Computed values

MS1 gives Cd3PbS4 (Pm-3m) a mean density of states in a window of roughly ±0.2 eV centred on E_F of 0.110 states/eV per atom.
HSE06@PBE gives Mg3ZnGe2Si2O12 (P1) a calculated band gap of 5.09 eV.
In experiments on YN (Fm-3m), the volume is 14.50 Å³/atom (diffraction). GGA-PBEsol predicts that rock-salt YN has an atomic volume of 14.3 Å^3/atom.
PET-OMat-S (machine-learned potential) gives Sc₂TiZnN (P4/mmm, no. 123) (-3% [001] uniaxial strain) a strain-induced change in total energy of 10.45 meV/atom and a uniaxial stress (tension positive) of -6.871 GPa.
r²SCAN predicts that LaCoAl₆ (P4/mmm, no. 123) has an atomic volume of 18.5 Å^3/atom.
Measurements on SnS (Pnma) find a volume of 24.31 Å³/atom (diffraction). r²SCAN predicts that SnS (P2₁/m, no. 11) has an atomic volume of 25.2 Å^3/atom.
TM gives Cd₅SSeTe₃ (R3m, no. 160) (+4.5% (0001) biaxial strain) a calculated band gap of 0.52 eV.
HSE gives ZnPbTi₄N₂ (P6̄m2, no. 187) (-0.8% (0001) biaxial strain) an atomic volume of 13.8 Å^3/atom.
LDA gives InAl₃STe₅ (Cm, no. 8) (at 4.5 gigapascals) (remark: doubtful) a m_h* (harmonic average over directions) of 0.515 m_e.
mTASK gives CaNiSi2 (P63/mmc) (+1% uniaxial strain along [0001]) a calculated band gap of 0.00 eV.
GGA-PBEsol gives Cd₄SSe₂Te (Amm2, no. 38) (at 4 gigapascals) an atomic volume of 26.9 Å^3/atom.
GGA-PBEsol predicts that Ba₂SrCu₃As₃ (R32, no. 155) has an atomic volume of 23.3 Å^3/atom.